According to LDA, MoRh5 (P-62m) has an average DOS within approximately ±0.2 eV of the Fermi level of 1.089 states/eV per atom.
According to LDA, TaCuAl2 (No. 123) has an average DOS within approximately ±0.2 eV of the Fermi level of 0.254 states/eV per atom and a mean carrier speed at the Fermi energy of 6.482 10⁵ m/s.
According to r2SCAN, TiSTe (No. 187) (at 4.5 gigapascals) has an average DOS within approximately ±0.2 eV of the Fermi level of 0.680 states/eV per atom, a spin polarisation in the vicinity of the Fermi level of 30.43 % and a maximum local spin moment of 0.180 μB.
According to HSE12+SOC, LiAl2 (No. 225) has an average DOS within approximately ±0.2 eV of the Fermi level of 0.296 states/eV per atom and a mean carrier speed at the Fermi energy of 13.72 10⁵ m/s.
According to WC, Nb3W2Al (P4/mmm) (on the lattice of V3W2Al) has an average DOS within approximately ±0.2 eV of the Fermi level of 0.577 states/eV per atom.
According to WC, SnCdS2 (No. 156) (keeping the SnHgS2 lattice) has an average DOS within approximately ±0.2 eV of the Fermi level of 0.248 states/eV per atom.
At the rev-vdW-DF2 level, Nb2Au (No. 140) shows an average DOS within approximately ±0.2 eV of the Fermi level of 0.985 states/eV per atom.
According to PBEsol, Zr2CuAs4 (No. 115) ((001) in-plane biaxial strain of -1.5%) has an average DOS within approximately ±0.2 eV of the Fermi level of 0.250 states/eV per atom, an energy difference ΔE with respect to the unstrained lattice of 4.576 meV per atom and a mean in-plane stress σ∥ (positive = tensile) of -2.664 GPa.
According to HSE06, MgZr2Ti (No. 123) has an average DOS within approximately ±0.2 eV of the Fermi level of 0.601 states/eV per atom.
According to WC, Co2B (No. 12) has an average DOS within approximately ±0.2 eV of the Fermi level of 1.119 states/eV per atom, a spin polarisation in the vicinity of the Fermi level of -58.14 % and a maximum local spin moment of 1.056 μB. When Co2B (tetragonal CuAl2-type, I4/mcm) is measured, the ordered moment is 0.8 μB (for Co).
At the r2SCAN+rVV10 level, L12 MnNi3 (No. 221) (uniaxial strain ∥ [001]: +2%, transverse dimensions constant) shows an average DOS within approximately ±0.2 eV of the Fermi level of 0.495 states/eV per atom, a mean carrier speed at the Fermi energy of 4.624 10⁵ m/s, a spin polarisation in the vicinity of the Fermi level of -29.57 %, a maximum local spin moment of 3.630 μB, an energy difference ΔE with respect to the unstrained lattice of 3.549 meV per atom and a uniaxial tensile stress (negative in compression) of 5.410 GPa. Experiment gives unstrained MnNi3 (Pm-3m) an ordered moment of 3.18 μB (powder, for Mn, ordered, W = 0.905, neutron diffraction).
According to HSE06, Zr2Mo3Al (No. 166) has an average DOS within approximately ±0.2 eV of the Fermi level of 0.737 states/eV per atom.
At the optPBE-vdW level, In2AlAs3 (No. 8) (keeping the In2AlSb3 lattice) shows an average DOS within approximately ±0.2 eV of the Fermi level of 0.462 states/eV per atom.
At the rSCAN level, AuAl3P4 (No. 156) shows an average DOS within approximately ±0.2 eV of the Fermi level of 0.278 states/eV per atom.
According to LDA, SrTiPt2Ga (I-4m2) (-1.5% biaxial strain in the (001) plane) has an average DOS within approximately ±0.2 eV of the Fermi level of 0.964 states/eV per atom, an energy difference ΔE with respect to the unstrained lattice of 3.078 meV per atom and a mean in-plane stress σ∥ (positive = tensile) of -1.927 GPa.
At the PBEsol level, Ir2AuZn3 (No. 123) shows an average DOS within approximately ±0.2 eV of the Fermi level of 0.285 states/eV per atom, a Voigt–Reuss–Hill shear modulus of 65.90 GPa, a VRH-averaged elastic modulus E of 178.0 GPa, an elastic stiffness coefficient c11 of 237.0 GPa, an elastic stiffness coefficient c12 of 188.5 GPa and an elastic stiffness coefficient c13 of 164.2 GPa.